- Ga3BN4 (P-43m): PBEsol formation enthalpy -0.61 eV/atom
- ZnCdSb2Te4Cl2 (C2/m): r²SCAN+SOC (remark: doubtful: it includes the strain energy of another functional's geometry) formation enthalpy -0.45 eV/atom
- La4PSbAs2 (Cmmm): SevenNet-l3i5 (machine-learned potential) formation enthalpy -1.51 eV/atom
- MoVSi2Ge2 (Aem2): HSE06 formation enthalpy -0.30 eV/atom
- RhCr8 (I4/mmm): OFR2 (remark: doubtful: it includes the strain energy of another functional's geometry) formation enthalpy 0.10 eV/atom
- WTaC (P-3m1): WC formation enthalpy -0.35 eV/atom
- AuNi2Zr2 (P4/mbm): vdW-DF-cx (remark: doubtful: it includes the strain energy of another functional's geometry) formation enthalpy -0.59 eV/atom
- Mg5Rh6Sn (Cmmm): vdW-DF-cx (remark: doubtful: it includes the strain energy of another functional's geometry) formation enthalpy -0.51 eV/atom
- BiSn2Cd2Sb3 (C2): PBEsol formation enthalpy 0.03 eV/atom
- Pt4GaSn (P4/mmm): HSE06 (remark: doubtful: it includes the strain energy of another functional's geometry) formation enthalpy -0.56 eV/atom
- Cu3Pt (P63/mmc): MACE-MPA-0 (machine-learned potential) formation enthalpy -0.12 eV/atom; vs observed: Cu3Pt (Pm-3m): formation enthalpy -43.2 kJ/mol
- SnCdAsSb (Cc): PBEsol formation enthalpy -0.03 eV/atom
- ZrPt2S6 (C2/m), sheet, 1 layer: rVV10 formation enthalpy -0.73 eV/atom
- Ag6Y2Ca (P6/mmm): LDA (remark: doubtful: it includes the strain energy of another functional's geometry) formation enthalpy -0.25 eV/atom
- Co6TiSi6 (P6/mmm): PBEsol formation enthalpy -0.66 eV/atom
- Rb2CdSnTe4 (I-42m): r2SCAN formation enthalpy -0.81 eV/atom
- TaSiP (P4/nmm): LDA (remark: doubtful: it includes the strain energy of another functional's geometry) formation enthalpy -0.71 eV/atom
- Sn2S2SeTe (Pm): r²SCAN+rVV10 (remark: doubtful: it includes the strain energy of another functional's geometry) formation enthalpy -0.38 eV/atom
- CaSrNaKBr6 (R3): PBEsol formation enthalpy -2.04 eV/atom
- PdIr2Ti3 (P4/mmm): r²SCAN+SOC (remark: doubtful: it includes the strain energy of another functional's geometry) formation enthalpy -0.81 eV/atom
- SnNbTi2 (Ama2): r²SCAN+D3(BJ) formation enthalpy -0.32 eV/atom
- Ga2In2AsSb3 (P3m1): r2SCAN formation enthalpy -0.20 eV/atom
- WNbTa2C4 (P4mm): r2SCAN formation enthalpy -0.49 eV/atom
- Ni3Pd (C2/m): HSE06 (remark: doubtful: it includes the strain energy of another functional's geometry) formation enthalpy -0.18 eV/atom
- GdSeO3Cl (Pnma): SevenNet-0 (machine-learned potential) formation enthalpy -2.07 eV/atom
- Ta3Se4 (P63/m): PBEsol formation enthalpy -0.77 eV/atom
- indium germanate (Fd-3m): r2SCAN formation enthalpy -1.88 eV/atom
- Zr4TeSe3 (Pmm2): SevenNet-0 (machine-learned potential) formation enthalpy -1.10 eV/atom
- AlGa4Sb3Se3 (Pmm2): MS0 (remark: doubtful: it includes the strain energy of another functional's geometry) formation enthalpy -0.32 eV/atom
- RuPt2Ni2Al5 (P4mm): HSE06 (remark: doubtful: it includes the strain energy of another functional's geometry) formation enthalpy -0.94 eV/atom
- Pb2Sn2SeS2Te (Amm2): r²SCAN+rVV10+SOC formation enthalpy -0.48 eV/atom
- Pb2NaLiBr4Cl2 (P1): r2SCAN formation enthalpy -1.51 eV/atom